First-principles data

With GAM, we obtain for calcium tantalum oxide (CaTa₂O₆) [P4/mmm] a volume of 13.7 Å3/atom. In the lab, CaTa2O6 (Pnma) shows a volume of 12.41 Å³/atom (diffraction).
Calculations on TaRu₃Al₂ intermetallic [P4/mmm] with LDA yield a volume of 13.8 Å3/atom.
Calculations on PtPdAl2 [Fm-3m] with PBEsol yield a volume of 14.2 Å3/atom.
Calculations on SnGeO2 [P4mm] (-4.5% biaxial strain in the (001) plane) with rVV10 yield a volume of 15.9 Å3/atom.
Calculations on ZrRhNiCu intermetallic [Pmmm] (+3% [001] uniaxial strain) with r2SCAN yield a volume of 14.2 Å3/atom.
With WC, we obtain for BaSrSn2S4 [P2/m] a volume of 27.1 Å3/atom.
Calculations on W4Ni3 [P6/mmm] with vdW-DF3-opt1 yield a volume of 13.4 Å3/atom.
Calculations on BaCaAg2P2 [P-3m1] with PBEsol yield a volume of 22.5 Å3/atom.
Calculations on CuGeAsSe [R3m] with r²SCAN+rVV10 yield a volume of 21.5 Å3/atom.
With LDA, we obtain for Po3Se2S4 [P1] (remark: doubtful: it relaxed to a cell whose proportions differ from the given one's by over 8%) a volume of 25.2 Å3/atom.
Calculations on iron tantalum oxide (FeTaO₄) [I-4m2] ((001) in-plane biaxial strain of -2.4%) with HSE06 yield a volume of 12.2 Å3/atom.
Calculations on ordered InAs₀.₈Sb₀.₂ [R3m] (+1.5% [11-20] uniaxial strain) with PET-MAD-S 1.6 (machine-learned potential) yield a volume of 29.8 Å3/atom.
With AFQMC, we obtain for B3 BeSe (under an applied pressure of 20 GPa) a volume of 14.3 Å3/atom.
With vdW-DF, we obtain for La₂NiSn intermetallic [R3m] a volume of 28.0 Å3/atom.
With SevenNet-l3i5 (machine-learned potential), we obtain for silver bismuth fluoride (AgBiF₄) [P4/mmm] a volume of 16.0 Å3/atom.
With AM05, we obtain for yttrium copper oxide (Y₃CuO₆) [P2/m] a volume of 12.6 Å3/atom.
With PBEsol, we obtain for TiV₂Mn intermetallic [Immm] a volume of 12.8 Å3/atom.
With PBEsol, we obtain for lanthanum yttrium copper sulfide (LaYCu₂S₄) [P-3m1] ((11-20) in-plane biaxial strain of -0.75%) a volume of 26.6 Å3/atom.
Calculations on beryllium mercury zinc sulfide (Be₂Hg₂ZnS₅) [I-4m2] with r2SCAN yield a volume of 19.6 Å3/atom.
Calculations on SrYAgSe3 [Cmcm] with r²SCAN+D3(BJ) yield a volume of 25.2 Å3/atom.
With optB88-vdW, we obtain for scheelite-type BaWO₄ [I4₁/a] ((001) in-plane biaxial strain of -1%) a volume of 16.6 Å3/atom.
With r2SCAN, we obtain for rubidium lithium magnesium oxide (RbLiMg₃O₄) [Cm] a volume of 12.7 Å3/atom.
Calculations on ZrZn₂ intermetallic [P6₃/mmc] with PBEsol yield a volume of 16.5 Å3/atom. Experimentally, ZrZn2 (Fd-3m) has a volume of 16.86 Å³/atom (diffraction).
Calculations on Mg₃Rh₂Ni intermetallic [Cmmm] with AM05 yield a volume of 14.4 Å3/atom.